Calculated properties

LiFeP in P4/nmm, no. 129 by DFT-r2SCAN => volume 14.0 Å³/atom
Cr3AlB2 in Pmmn, no. 59 by DFT-r2SCAN => volume 9.9 Å³/atom
PdSb2F12 in R-3 by r2SCAN+rVV10 => volume 13.3 Å³/atom
KTaCl6 in Pmmn, no. 59 by r2SCAN+rVV10 => volume 29.3 Å³/atom
EuMoN3 in Pm-3m, no. 221 by DFT-PBE => volume 12.6 Å³/atom
LaFeTh2N5 in I4/mcm, no. 140 by DFT-r2SCAN => volume 14.6 Å³/atom
LiClO4·H2O in P1, no. 1 by r2SCAN+rVV10 => volume 12.4 Å³/atom
Th3Ni3Bi4 in I-43d, no. 220 by r2SCAN+rVV10 => volume 23.2 Å³/atom
BeB2Te4 in I-4, no spin by DFT-r2SCAN => volume 22.6 Å³/atom
IrGe in C2/m by DFT-r2SCAN => volume 16.0 Å³/atom; vs expt.: IrGe (Pnma): volume 15.37 Å³/atom (diffraction)
NaAcS2 in I41/amd by r2SCAN+rVV10 => volume 27.2 Å³/atom
MgHg3Se4 in P-43m by r2SCAN+rVV10 => volume 28.2 Å³/atom
KEu2BiO in P4/mmm by DFT-r2SCAN => volume 26.5 Å³/atom
SrH2 in Fm-3m, no. 225 by HSEsol => volume 16.3 Å³/atom; vs expt.: SrH2 (Pnma): volume 14.93 Å³/atom (293 K, diffraction)
Na2TlIn in F-43m, no. 216 by DFT-r2SCAN => volume 25.4 Å³/atom
CuZn2GaSe4 in P2221, no. 17 by r2SCANh => volume 22.2 Å³/atom
CsNaLi2(N3)4 in C2/m by DFT-r2SCAN => volume 14.7 Å³/atom
KRh2Sb2 in I4/mmm, no. 139 by r2SCAN+rVV10 => volume 24.6 Å³/atom
BaCrF6 in C2/m by r2SCAN+U => volume 13.9 Å³/atom; vs expt.: BaCrF6 (R-3m): volume 13.83 Å³/atom (diffraction)
Li2Mg3SnTe2 in R-3m, no. 166 by DFT-r2SCAN => volume 25.1 Å³/atom
Y5Mo2O12 in C2/m, no. 12 by DFT-r2SCAN => volume 13.2 Å³/atom; vs expt.: volume 13.10 Å³/atom (diffraction)
CaPdPb in Pnma, no. 62 by DFT-PBE => volume 24.5 Å³/atom; vs expt.: CaPdPb (P-62m): volume 23.00 Å³/atom (diffraction)
TlBSe3 in Cc, no. 9 by HSEsol => volume 23.8 Å³/atom; vs expt.: volume 24.00 Å³/atom (diffraction)
B5CN in C2, no. 5 by DFT-PBE => volume 7.0 Å³/atom
Mn6FeOsIr2 in I41md, no. 109 by DFT-r2SCAN => volume 13.6 Å³/atom
Li2TiTeO6 in R3, no. 146 by DFT-r2SCAN => volume 10.7 Å³/atom
KAuO2 in Cmcm, no. 63 by DFT-PBE => volume 20.6 Å³/atom; vs expt.: KAuO2 (Pmmm): volume 15.75 Å³/atom (diffraction)
Y2TeSeS in R3m, no. 160 by r2SCAN+rVV10 => volume 28.8 Å³/atom
Heusler ScPt2Sn by DFT-PBE => volume 18.1 Å³/atom; vs expt.: volume 17.28 Å³/atom (diffraction)
NaBeAs in P63/mmc, no. 194 by r2SCAN+rVV10 => volume 18.4 Å³/atom; vs expt.: volume 18.85 Å³/atom (diffraction)
RbCoF4 in Cm by r2SCAN+U => volume 14.8 Å³/atom
LuBi2O4I in P4/mmm, no. 123 by DFT-PBE => volume 18.7 Å³/atom; vs expt.: volume 17.89 Å³/atom (diffraction)